YbTe, (001) film, about 12 Å thick, with Pb for the outermost Yb by PBEsol -> work function φ 3.72 eV
NiFeB (Ima2, no. 46), (010) slab, 5.0 Å slab by PBEsol -> work function φ 4.08 eV
Sn, (110) film, about 12 Å thick, with In for the outermost Sn by LDA -> work function φ 4.16 eV
NiTiSi2 (Pmn21, no. 31), (100) slab, 5.7 Å slab by PBE -> work function φ 4.42 eV
ZrCoH3 (Cmcm), (100) surface, 5.3 Å film by LDA (remark: doubtful) -> work function φ 3.79 eV
Ni2LuB2C (I4/mmm, no. 139), (100) slab, 6.8 Å slab by r²SCAN -> work function φ 4.30 eV
C (R-3m), sheet, 1 layer by rev-vdW-DF2 (remark: doubtful) -> work function φ 4.39 eV; vs observed: C (graphene, P63/mmc): work function 4.6 eV (monolayer)
Ti2FeS4 (C2/m, no. 12), (001) slab, 10.0 Å slab by LDA (remark: doubtful) -> work function φ 5.22 eV
NbCrSe4 (Pmn21, no. 31), two-dimensional (2D) nanosheet, 1 layer thick by PBE -> work function φ 5.12 eV
BaCa5 (C2/m), (010) surface, 12.0 Å film by PBE -> work function φ 2.83 eV
Cu3Ni (R-3m, no. 166), (11-20) slab, 7.5 Å slab by r²SCAN (remark: doubtful) -> work function φ 4.36 eV
TaNbAsP (Imm2), (100) surface, 10.2 Å film by PBE -> work function φ 4.68 eV
NbCrC2, slab model of the (11-20) surface, slab thickness of about 7 Å, indexed in the ordered cell, Cr atoms nearest the surface replaced with Hf by PBE (remark: doubtful) -> work function φ 3.54 eV
YCuAsP (P4/nmm), (100) surface, 7.6 Å film by PBEsol -> work function φ 4.08 eV
CuTi (P4/mmm, no. 123), (110) slab, 5.6 Å slab by PBE -> work function φ 3.92 eV
ZnIr2B2 (I4/mmm, no. 139), (101) slab, 5.8 Å slab by PBEsol -> work function φ 4.69 eV